| crystal | symmetry | method | result | measured |
|---|---|---|---|---|
| AgInTe2 (silver indium telluride) | I-42d | HSE06, corrected for spin-orbit coupling | formation energy -0.41 eV/atom | formation enthalpy = -115.1 kJ/mol (powder, 298 K, solid-state EMF at 420-489 K) |
| zincblende zinc sulfide | - | LDA | frequency of the highest optical mode at Γ with LO–TO splitting 348 cm⁻¹; longitudinal optical phonon frequency at the Γ point 348 cm⁻¹ | zone-centre LO phonon = 349 cm⁻¹ (zincblende, 300 K) |